Calculations on ZnTlAlSe3Te [P1] (-0.5% biaxial strain in the (001) plane) with PBEsol yield an energy relative to the unstrained cell of 0.257 meV/atom and a mean in-plane stress, positive in tension of -0.308 GPa.

With MS0, we obtain for Ca3Ag2 [Immm, #71] a density of states within about 0.2 eV of the Fermi level of 0.684 states/eV per atom.

Calculations on BaSrScAsO6 [F-43m, #216] with QSGW yield a calculated smallest direct gap of 6.781 eV.

With r2SCAN, we obtain for high-temperature hexagonal barium aluminate (+3.6% shear, axes [1-100] and [0001]) a calculated smallest direct gap of 4.771 eV. As measured, BaAl2O4 (P63) has an optical gap of 6.5 eV (roughly, at 10 K, by ultraviolet excitation spectroscopy, on a powder).